Computed values

[GGA-PBEsol] monoclinic Fe2Nb2Sc2SiGe3 in No. 8: V/N = 15.5 Å^3/atom
[GGA-PBEsol] Fr2CuCl5 in P4/mmm, +1.5% biaxial strain in the (001) plane: V/N = 33.0 Å^3/atom
[GGA-PBEsol] HgCdSTe in R3m, +2% biaxial strain in the (0001) plane: V/N = 30.3 Å^3/atom
[GGA-PBEsol] CaPb2 in R-3m: V/N = 33.0 Å^3/atom
[HSE] MgHg3S2Se2 in Fmm2: V/N = 26.9 Å^3/atom
[r²SCAN] tetragonal Ga2ZnV in No. 119: V/N = 14.3 Å^3/atom
[PET-OMAD-S (machine-learned potential)] Ti3Ga4 in Immm, +2% uniaxial strain along [100]: V/N = 15.6 Å^3/atom
[r2SCAN+D3(BJ)] rhombohedral TaS2 in No. 166, uniaxial [11-20] strain of -3%: V/N = 19.4 Å^3/atom [experimental value: unstrained TaS2 (Fmm2): volume = 35.06 Å³/atom (diffraction)]
[GGA-PBEsol] monoclinic Sn2InNi6 in No. 12: V/N = 13.7 Å^3/atom
[r²SCAN] half-Heusler PbPdZr in No. 216: V/N = 22.2 Å^3/atom
[r²SCAN] Au8In in I4/mmm, -1.5% uniaxial strain along [110]: V/N = 17.9 Å^3/atom
[MACE-MPA-0 (machine-learned potential)] hexagonal CuPtBa2Sb2 in No. 187: V/N = 29.8 Å^3/atom
[GGA-PBEsol] Rb2Cu2TiS4 in P42/mcm, +0.5% biaxial strain in the (001) plane: V/N = 22.4 Å^3/atom [experimental value: unstrained Rb2Cu2TiS4 (P42/mcm): volume = 22.95 Å³/atom (153 K, diffraction)]
[GGA-PBEsol] tetragonal double perovskite AuAgCs2Cl6, uniaxial [001] strain of +1.6%: V/N = 28.8 Å^3/atom [experimental value: unstrained AuAgCs2Cl6 (I4/mmm): volume = 29.98 Å³/atom (diffraction)]
[r2SCAN+rVV10] tetragonal NiSc5Mg4 in No. 123, uniaxial [001] strain of -1%: V/N = 21.6 Å^3/atom
[HSE] cubic GaHf3C in No. 221: V/N = 17.5 Å^3/atom
[r²SCAN] MgSiO3 post-perovskite: V/N = 8.1 Å^3/atom [experimental value: MgSiO3 (Pbca): volume = 10.41 Å³/atom (diffraction)]
[rev-vdW-DF2] monoclinic N2S3O2 in No. 15: V/N = 16.8 Å^3/atom
[DFT-LDA] tetragonal AlCuRu2 in No. 123: V/N = 12.5 Å^3/atom
[r²SCAN] hexagonal CoB in No. 187: V/N = 8.2 Å^3/atom [experimental value: CoB (Pnma): volume = 7.86 Å³/atom (diffraction)]
[vdW-DF2] tetragonal AgPdHf in No. 107, uniaxial [110] strain of +0.5%: V/N = 19.4 Å^3/atom
[SevenNet-l3i5 (machine-learned potential)] tetragonal ZnHg2CdTe4 in No. 82, (001) biaxial strain, ε = +1.6%: V/N = 35.2 Å^3/atom
[r2SCAN+D3(BJ)] orthorhombic Mo3ZrS8 in No. 44, (010) biaxial strain, ε = +1%: V/N = 19.1 Å^3/atom
[r²SCAN] hexagonal AlRhZr in No. 189: V/N = 17.2 Å^3/atom
[PET-OMat-S (machine-learned potential)] rhombohedral AlB4NP4 in No. 160: V/N = 11.9 Å^3/atom
[PET-OMat-S (machine-learned potential)] orthorhombic SnPd: V/N = 19.9 Å^3/atom [experimental value: volume = 18.74 Å³/atom (diffraction)]
[MACE-MPA-0 (machine-learned potential)] LuLa3O in Pm-3m: V/N = 27.7 Å^3/atom
[r²SCAN] Pd5ZnBi in P4/mmm, +1% biaxial strain in the (001) plane: V/N = 17.2 Å^3/atom
[GGA-PBEsol] Y2Ru3Au in R-3m: V/N = 17.8 Å^3/atom
[SevenNet-l3i5 (machine-learned potential)] Hf2AuNiCu2In2 in P-4m2: V/N = 16.9 Å^3/atom
[PET-OMAD-S (machine-learned potential)] tetragonal Hf2Ta5 in No. 139: V/N = 18.8 Å^3/atom
[GGA-PBEsol] LaTiAgN in Cmcm: V/N = 17.6 Å^3/atom